First-principles data

GeO6PbSiSr [Pmmm, orthorhombic], biaxial ε∥ = -1.5%, (001) plane
functional: GGA-PBEsol
calculated smallest direct gap: 1.417 eV

Al5GaSb6 [P3m1, trigonal]
functional: GGA-PBE
calculated smallest direct gap: 0.574 eV

Al4SSe3 [P3m1, trigonal]
functional: rev-vdW-DF2
calculated smallest direct gap: 1.985 eV

Cl6Mg2Zn [C2/m, monoclinic], biaxial ε∥ = +1%, (001) plane
functional: HSE06@PBE
calculated smallest direct gap: 6.045 eV

GaSBr [Pmmn]
functional: DFT-LDA
calculated smallest direct gap: 1.301 eV

cotunnite HfO2 [Pnma], at 3 GPa
functional: PBE0@PBE
calculated smallest direct gap: 5.838 eV
observed: HfO2 (monoclinic, P21/c) at ambient pressure: smallest direct gap 5.61 eV (powder, 300 K, diffuse reflectance)

rutile germanium dioxide [P4_2/mnm, tetragonal], under an applied pressure of 10 GPa
functional: DFT-LDA
calculated smallest direct gap: 2.193 eV
observed: GeO2 (rutile, P42/mnm) at ambient pressure: band gap 4.68 eV

BiCl9Na3Sb [P3m1, trigonal]
functional: HSE06@PBE
calculated smallest direct gap: 3.527 eV

Mo2SSe3 [P3m1, trigonal], +1.2% uniaxial strain parallel to [0001]
functional: PBE+D3(BJ)
calculated smallest direct gap: 0.920 eV

MgCdSe2 [P3m1]
functional: HSE
calculated smallest direct gap: 2.258 eV

MoWO6 [P4mm], -3.6% uniaxial strain along [110], other dimensions held
functional: GW (G0W0 from PBE)
remark: doubtful: the cells may differ in a second way, such as a distortion that only some of them made, so their differences needn't come from the stated change
calculated smallest direct gap: 1.112 eV

AlIn3N4 [P-43m, cubic], in the Ga3AlN4 lattice
functional: HSE
calculated smallest direct gap: 2.641 eV

indium monotelluride, atomically thin sheet
functional: GLLB-SC
calculated smallest direct gap: 2.340 eV

titanium(III) oxide [R-3m, rhombohedral], under an applied pressure of 1.5 GPa
functional: DFT-LDA
calculated smallest direct gap: 0.426 eV

GeHf2O6 [Immm, orthorhombic], in the Hf2ZrO6 lattice
functional: r²SCAN
calculated smallest direct gap: 1.206 eV

KS2Sb [C2/c, monoclinic], +3.38% shear, axes [001] and [010]
functional: SCAN
calculated smallest direct gap: 1.842 eV
observed: unstrained KS2Sb (C2/c): band gap 1.67 eV (polycrystal, 300 K, database entry flagged as not calculated)